1. silicon carbide (space group P6̄m2, no. 187), biaxially strained by -1.5% in the (0001) plane: LDA (remark: without LO-TO splitting) top optical phonon 1080 cm⁻¹ [experiment: unstrained SiC (3-layer polytype, F-43m): highest zone-centre phonon 795 cm⁻¹ (Raman)]
2. intermetallic Au₃Pb (space group Pm3̄m, no. 221): PET-OMAD-S (machine-learned potential) (remark: without LO-TO splitting) top optical phonon 110 cm⁻¹
3. KNaTe (potassium sodium telluride) (space group P4/nmm, no. 129): r2SCAN+D3(BJ) (remark: without LO-TO splitting) top optical phonon 198 cm⁻¹
4. rock salt calcium selenide: PBEsol (remark: without LO-TO splitting) top optical phonon 182 cm⁻¹ [experiment: highest zone-centre phonon 168 cm⁻¹ (single crystal, infrared reflection)]
5. LiMgPdSn (space group F-43m): PBEsol (remark: without LO-TO splitting) top optical phonon 351 cm⁻¹
6. Al₂AsSb (space group P4̄m2, no. 115), biaxially strained by +2% in the (001) plane: rSCAN (remark: without LO-TO splitting) top optical phonon 353 cm⁻¹
7. B1 scandium antimonide, biaxially strained by -1% in the (110) plane: MACE-MPA-0 (machine-learned potential) (remark: without LO-TO splitting) top optical phonon 209 cm⁻¹
8. InGaB₂N₄ (space group I4̄, no. 82): PET-OMAD-S (machine-learned potential) (remark: without LO-TO splitting) top optical phonon 845 cm⁻¹
9. α-copper indium diselenide: PBEsol (remark: without LO-TO splitting) top optical phonon 210 cm⁻¹ [experiment: highest zone-centre phonon 212 cm⁻¹ (unpolarised far-infrared reflectivity)]
10. W₂CSi (space group P6̄m2, no. 187): PET-MAD-S 1.6 (machine-learned potential) (remark: without LO-TO splitting) top optical phonon 620 cm⁻¹
11. rock-salt BaSe (space group Fm-3m), at 2 GPa: PBEsol (remark: without LO-TO splitting) top optical phonon 119 cm⁻¹ [experiment: BaSe (Fm-3m) at ambient pressure: highest zone-centre phonon 100 cm⁻¹ (infrared reflection TO mode)]
12. tetragonal lanthanum vanadate (space group I4₁/amd, no. 141): PBEsol (remark: without LO-TO splitting) top optical phonon 869 cm⁻¹ [experiment: LaVO4 (monazite, P21/c): highest zone-centre phonon 881 cm⁻¹ (infrared)]
13. In₃AlN₄ (indium aluminum nitride) (space group P3m1, no. 156): PBEsol (remark: without LO-TO splitting) top optical phonon 732 cm⁻¹
14. CaC2-type barium peroxide: r2SCAN (remark: without LO-TO splitting) top optical phonon 911 cm⁻¹ [experiment: highest zone-centre phonon 843 cm⁻¹ (powder, Raman)]
15. A15 Ti₃Ir: PBEsol (remark: without LO-TO splitting) top optical phonon 324 cm⁻¹
16. β-tin (space group I4₁/amd, no. 141), biaxially strained by +1.5% in the (001) plane: GFN1-xTB (tight binding) (remark: without LO-TO splitting) top optical phonon 195 cm⁻¹ [experiment: unstrained Sn (β-Sn, I41/amd): highest zone-centre phonon 132.5 cm⁻¹ (Γ5 mode, neutron scattering)]